Simulation summary

formula	symmetry	case	functional	remark	highest Γ-point phonon frequency [cm-1]	measured
Ta₂RuAl	No. 139	-	PET-OMAD-S (machine-learned potential)	doubtful: it relaxed to a cell whose proportions differ from the given one's by over 8%; without LO-TO splitting	377	-
Cu3Au-type PtCu₃	-	-	PBEsol	without LO-TO splitting	240	-
NbTa2C3	P-3m1	-	PET-OMat-S (machine-learned potential)	without LO-TO splitting	622	-
CsCl-type IrAl	-	-	PBEsol	without LO-TO splitting	292	-
InAl₂NAs₂	No. 119	(001) biaxial strain, ε = +2%	PBEsol	without LO-TO splitting	414	-
berndtite (tin disulfide)	No. 164	P = 1.5 GPa	LDA	without LO-TO splitting	334	SnS2 (P-3m1) at ambient pressure: highest zone-centre phonon 339 cm⁻¹ (single crystal, room-temperature far-infrared reflectivity)
TiNb₃	No. 123	-	r2SCAN	without LO-TO splitting	230	-
B1 scandium monosulfide	-	-	r2SCAN	without LO-TO splitting	317	-
alpha-molybdenum diboride	No. 191	-	PBE	without LO-TO splitting	826	-
2H-silicon carbide	-	(101̄0) in-plane biaxial strain of -2.25%, no out-of-plane cell relaxation	PBEsol	without LO-TO splitting	878	unstrained SiC (3-layer polytype, F-43m): highest zone-centre phonon 795 cm⁻¹ (Raman)
In2BPSb2	I-4m2	-	PET-OMAD-S (machine-learned potential)	without LO-TO splitting	481	-
AuPd₂InSn₂	No. 164	-	PET-MAD-S 1.6 (machine-learned potential)	without LO-TO splitting	175	-
ordered Sc₀.₅In₀.₅N	No. 160	-	PET-OMat-S+D3(BJ) (machine-learned potential)	without LO-TO splitting	582	-
zinc germanium nitride (ZnGeN₂)	No. 166	-	PBEsol	without LO-TO splitting	626	ZnGeN2 (Pna21): highest zone-centre phonon 785.9 cm⁻¹ (single crystal, polarized micro-Raman)
rock-salt YSe	Fm-3m	-	PBE	without LO-TO splitting	200	-
In2GaN3	P-3m1	+2% biaxial strain in the (0001) plane	MACE-MPA-0 (machine-learned potential)	without LO-TO splitting	495	-